First-principles data

* ZnSnSe3 (R-3): hybrid DFT (HSE06) (remark: doubtful: it relaxed to a cell whose proportions differ from the given one's by over 8%) calculated smallest direct gap 1.356 eV, hole mass (harmonic mean over directions) 0.415 m_e
* ZnN₆ (No. 5): vdW-DF2 calculated smallest direct gap 3.469 eV
* In2Ga3P5 (Imm2): DFT (r2SCAN) calculated smallest direct gap 1.541 eV; vs expt.: Ga0.6In0.4P (alloy, F-43m): band gap = 1.85 eV (approximate; 30-35 nm film made by In ion implantation of GaP(111) and annealing)
* WMoS4 (P-6m2): HSE06+D3(BJ) calculated smallest direct gap 1.972 eV; vs expt.: Mo0.5W0.5S2 (alloy, 2H, P63/mmc): smallest direct gap = 1.94 eV (80 K, reflectance spectroscopy)
* Bi4In4Se8TeS3 (Pm): HSE06+D3(BJ) calculated smallest direct gap 0.950 eV
* cubic K₂SnCl₆: hybrid DFT (HSE06) calculated smallest direct gap 3.781 eV
* C6H8N2O2 (P21/c): DFT (LDA) calculated smallest direct gap 2.276 eV
* Zn2Pb3SnS6 (P3m1), on the lattice of Cd2Pb3SnS6: hybrid DFT (HSE06) calculated smallest direct gap 0.826 eV
* Na₂HgSnS₂Te₂ (No. 42), +0.5% uniaxial deformation along [001]: hybrid DFT (HSE06) calculated smallest direct gap 0.966 eV
* Ba₂GaNbO₆ (No. 123), -2.4% [100] uniaxial strain, lateral dimensions fixed: DD-RSH-CAM calculated smallest direct gap 3.462 eV
* K₂S₅ (No. 12): hybrid DFT (HSE06) calculated smallest direct gap 2.391 eV
* InS (I4/mmm), at 0.5 GPa: DFT (r2SCAN) calculated smallest direct gap 1.444 eV; vs expt.: InS (orthorhombic, Pnnm) at ambient pressure: smallest direct gap = 2.58 eV (single crystal, 10 K, optical absorption)
* SnSiSSe3 (P21/m): HSE12 calculated smallest direct gap 1.754 eV
* Sr₂ZrTiO₆ (No. 123): DD-r²SCANH calculated smallest direct gap 4.193 eV
* Mg₃Hg₂Se₅ (No. 119), +1.5% biaxial strain in (001), no Poisson relaxation: DFT (LDA) calculated smallest direct gap 0.605 eV
* C₂H₆Zn (No. 14), at 2 GPa: B3LYP calculated smallest direct gap 5.945 eV